Calculated properties

Experiment gives AsSe (P21/c) at ambient pressure a volume of 26.68 Å³/atom (diffraction).
Task: estimate the LDA result for AsSe in Cmc21 (at 4.5 GPa).
Answer: volume per atom 19.8 A^3/atom

Q: What does vdW-DF-cx give for the Li-Au compound Li7Au2 in P-31m, no. 162?
A: The computed bandgap energy is 0.00 eV.

Q: What does r2SCAN give for MgScAlHfO6 in R3, no. 146 (same cell size and shape as MgAlGaHfO6)?
A: The electron band mass is 1.87 m0.

Task: estimate the WC result for zirconium titanium oxide (ZrTi3O8) in Pm, no. 6 (+2.4% axial strain in the [010] direction) (remark: doubtful).
Answer: electron band mass 3.53 m0

Task: estimate the rigid-ion Morse (force field) result for nickel chromium tin oxide (NiCr2SnO6) in R3, no. 146.
Answer: elastic modulus C44 103.5 GPa, Hill-averaged Poisson ratio 0.290, polycrystalline P-wave velocity 7.527 km/s, shear sound speed (polycrystalline) 4.093 km/s and θD^el 621.2 K

Q: What does r2SCAN give for YFe2Al2 in I4/mmm?
A: The volume per atom is 17.0 A^3/atom.

Task: estimate the vdW-DF-C09 result for titanium chromium aluminum nitride (Ti4CrAlN2) in P-6m2, no. 187.
Answer: near-Fermi-level density of states (DOS, window half-width ≈ 0.2 eV) 0.674 states/eV per atom, spin polarisation in the vicinity of the Fermi level -3.76 % and largest single-site spin moment (m_max) 2.321 μB

Task: estimate the LDA result for Ti4AlSiC2 in P-6m2, no. 187.
Answer: near-Fermi-level density of states (DOS, window half-width ≈ 0.2 eV) 0.367 states/eV per atom

Q: What does PBEsol+DMFT give for Sc2MnNi3 in Cmmm (+0.8% uniaxial strain along [001])?
A: The maximum dynamically screened moment of a d shell in the paramagnetic state is 3.407 μB and the largest instantaneous d-electron local moment is 3.576 μB.

Measurements on C6H6BIO2 (P-1) find a volume of 12.37 Å³/atom (193 K, diffraction).
Q: What does HSE06+D3 give for C6H6BIO2 in P-1, no. 2?
A: The volume per atom is 12.1 A^3/atom.

Task: estimate the HSE06@PBE result for Ca3SnHf2O9 in P4/mmm (at 1.5 GPa).
Answer: computed bandgap energy 4.86 eV

Task: estimate the PBEsol result for beryllium cadmium selenide (BeCd5Se6) in P3m1, no. 156.
Answer: volume per atom 26.4 A^3/atom